Calculated properties

Compound & Symmetry & System & Theory & Result & expt. \\
\hline
diiron phosphide & P-62m & - & BEEF-vdW & unit-cell edge length a 5.824 Å; c-axis length 3.425 Å & a = 5.865, c = 3.456 Å (Fe2P type) \\
orthorhombic divanadium pentoxide & Pmmn & - & PBE0 & computed band gap 4.5 eV & band gap = 2.2 eV (indirect) \\
rock-salt calcium monoselenide & Fm-3m & geometry from r2SCAN plus rVV10 nonlocal correlation & AFQMC & cohesive energy E_coh 4.52 eV atom⁻¹ & cohesive energy = 776 kJ/mol, or 4.02 eV per atom (heats of formation) \\
thallium gallium ditelluride & I4/mcm & - & OFR2 & unit-cell edge length a 8.420 Å; c-axis length 6.813 Å & a = 8.429 Å \\